Simulation summary

chalcopyrite cadmium silicon arsenide
functional: PBEsol
bulk modulus B0: 67 GPa

triclinic La8O4Se3S5 (space group No. 1)
functional: MACE-MPA-0 (machine-learned potential)
bulk modulus B0: 70 GPa

tetragonal ordered Hg0.5Zn0.5Te (space group No. 115)
functional: PBEsol
bulk modulus B0: 45 GPa

In5P3AsSb (space group R3m)
functional: PBE
bulk modulus B0: 51 GPa

cubic NiCu2Al (space group No. 216)
functional: r2SCAN
bulk modulus B0: 168 GPa

cubic barium tin oxide
functional: LAK
bulk modulus B0: 157 GPa
observed: bulk modulus = 145.87 GPa (cubic, ceramic, 298 K, about 95% dense, derived from measured E and G)

cubic ordered Zn0.75Cd0.25O (space group No. 215)
functional: r2SCAN
bulk modulus B0: 138 GPa

ScHf3N (space group Cmcm)
functional: PET-OMat-S (machine-learned potential)
bulk modulus B0: 110 GPa

trigonal ordered SbCl1.5I1.5 (space group No. 157)
functional: PBE+D3(BJ)
bulk modulus B0: 11 GPa

In4As3Sb (space group P-43m)
functional: PBEsol
bulk modulus B0: 51 GPa

hexagonal CeNiAs (space group No. 194)
functional: SevenNet-0 (machine-learned potential)
bulk modulus B0: 104 GPa

orthorhombic Mg2BiSb3O12 (space group No. 35)
functional: SevenNet-l3i5 (machine-learned potential)
bulk modulus B0: 144 GPa

WSnTe3Se (space group C2/m)
functional: PET-OMAD-S (machine-learned potential)
remark: doubtful: it relaxed to a cell whose proportions differ from the given one's by over 8%
bulk modulus B0: 21 GPa

orthorhombic Ni2CuSn (space group No. 40)
functional: MACE-MPA-0 (machine-learned potential)
bulk modulus B0: 140 GPa

Ca6SnGeO2 (space group Fm-3m)
functional: TPSS
bulk modulus B0: 58 GPa

Zr4Al2SbP (space group Pm)
functional: PET-MAD-S 1.6 (machine-learned potential)
bulk modulus B0: 115 GPa

ilmenite-type LiNbO3 (space group R-3)
functional: PBEsol
bulk modulus B0: 89 GPa
observed: LiNbO3 (R3c): bulk modulus = 115.4 GPa (single crystal, 298 K, constant E, Reuss value from measured single-crystal elastic constants)

monoclinic ordered Mg0.5Zn0.5GeO3 (space group No. 15)
functional: MACE-MPA-0 (machine-learned potential)
bulk modulus B0: 68 GPa

chalcopyrite GaP0.5As0.5
functional: PBEsol
bulk modulus B0: 77 GPa

monoclinic Mg5HgSTe2Se3 (space group No. 8)
functional: MACE-MPA-0 (machine-learned potential)
bulk modulus B0: 41 GPa

monoclinic ordered ZnTe0.5Se0.5 (space group No. 8)
functional: PBEsol
bulk modulus B0: 57 GPa

orthorhombic ordered Zr0.75Ti1.25N (space group No. 38)
functional: PET-OMat-S (machine-learned potential)
bulk modulus B0: 183 GPa

tetragonal W14TaMo (space group No. 121)
functional: EAM (force field)
bulk modulus B0: 264 GPa

zinc-blende gallium(III) arsenide (space group No. 216)
functional: MACE-MPA-0 (machine-learned potential)
bulk modulus B0: 65 GPa
observed: bulk modulus = 74.8 GPa

cubic spinel cadmium indate
functional: MACE-MPA-0 (machine-learned potential)
bulk modulus B0: 125 GPa

monoclinic LaCu2InO4 (space group No. 12)
functional: PBE
bulk modulus B0: 105 GPa

cubic ordered Al0.75In0.25P (space group No. 215)
functional: PBE+D4
bulk modulus B0: 83 GPa

rhombohedral MoAsF (space group No. 160)
functional: PBE+D3(BJ)
bulk modulus B0: 56 GPa

monoclinic LiAg2 (space group No. 10)
functional: MACE-MPA-0 (machine-learned potential)
bulk modulus B0: 49 GPa

orthorhombic TaRuO4 (space group No. 47)
functional: SevenNet-0 (machine-learned potential)
bulk modulus B0: 233 GPa

monoclinic YScIn2N4 (space group No. 12)
functional: MACE-MPA-0+D3(BJ) (machine-learned potential)
bulk modulus B0: 156 GPa

tavorite-type FeSO4F (space group No. 15)
functional: PBEsol
remark: not the ground state
bulk modulus B0: 53 GPa